{"compound": "VP2", "space_group": "C2/m", "method": "PET-OMAD-S (machine-learned potential)", "formation energy [eV atom⁻¹]": -0.7}
{"compound": "CuInSn", "space_group": "P63mc", "method": "r2SCAN+rVV10", "electronic density of states near the Fermi level (within about 0.2 eV) [states/eV per atom]": 0.399}
{"compound": "Cu2Al2SSe3", "space_group": "C2", "method": "DFT (PBEsol)", "lowest optical phonon frequency at Γ (imaginary shown as negative) [1/cm]": 60.84}
{"compound": "Nb2NiSi2", "space_group": "P4/mbm", "method": "r2SCAN-L", "electronic density of states near the Fermi level (within about 0.2 eV) [states/eV per atom]": 0.607}
{"compound": "In3Al2P2As3", "space_group": "Imm2", "method": "r2SCAN meta-GGA", "remark": "without LO-TO splitting", "maximum zone-center phonon frequency (no LO-TO splitting) [1/cm]": 397}
{"compound": "Ba2Cu3O5", "space_group": "Cmmm", "method": "SevenNet-0 (machine-learned potential)", "mean atomic volume [A^3/atom]": 15}
{"compound": "Al2SSe2", "space_group": "Imm2", "method": "DFT (PBEsol)", "formation energy [eV atom⁻¹]": -0.9}
{"compound": "NaTl3Br4", "space_group": "Cmmm", "method": "r2SCAN meta-GGA", "a-axis length [Å]": 9.318, "cell parameter along the b axis [Å]": 13.05, "lattice parameter c [Å]": 4.576, "ρ [g/cm3]": 5.704, "mean nearest-neighbor separation [Å]": 3.183, "mean bond length at the Tl site for 6-fold coordination [Å]": 3.319}
{"compound": "Mg2Cd2STe3", "space_group": "Cm", "system": "at 0.5 GPa", "method": "TM", "calculated bandgap [eV]": 1.5}
{"compound": "Ba4BiCl5", "space_group": "Immm", "method": "DFT-LDA", "conduction-band effective mass [mₑ]": 0.37}
{"compound": "InAlN2", "space_group": "R3m", "system": "-0.8% biaxial strain in the (10-10) plane", "experiment": "Al0.5In0.5N (alloy, wurtzite, P63mc): optical gap = 2.56 eV (film, sputtered on sapphire, degenerate n-type 10^20-10^21 cm-3, Burstein-Moss shifted)", "method": "GLLB-SC", "calculated bandgap [eV]": 1.9}
{"compound": "NbO2", "space_group": "R3m", "experiment": "NbO2 (I41/a): volume = 11.59 Å³/atom (diffraction)", "method": "r2SCAN+D3(BJ)", "mean atomic volume [A^3/atom]": 12}
{"compound": "NbTi2MoB4", "space_group": "Amm2", "system": "constrained to the NbW2MoB4 lattice", "method": "DFT (PBEsol)", "electron-phonon coupling strength λ": 0.222, "mean free path le of conduction electrons at room temperature [nm]": 11.98}
{"compound": "ordered In0.25Al0.75Sb", "space_group": "P3m1", "system": "biaxial ε∥ = +1%, (11-20) plane", "method": "PBE0", "lowest optical phonon frequency at Γ (imaginary shown as negative) [1/cm]": 36.52}
{"compound": "Cs3TlCl4", "space_group": "I4/mmm", "method": "DFT (PBEsol)", "conduction-band effective mass [mₑ]": 0.75}
{"compound": "Ba2ZrSnO6", "space_group": "Fm-3m", "system": "pressure: 6 GPa", "method": "DFT (PBEsol)", "lowest optical phonon frequency at Γ (imaginary shown as negative) [1/cm]": 45.07, "directionally averaged lattice thermal conductivity κL at room temperature [W/mK]": 7.429, "direction-averaged lattice contribution to the thermal conductivity at room temperature with every element isotopically pure [W/mK]": 7.520}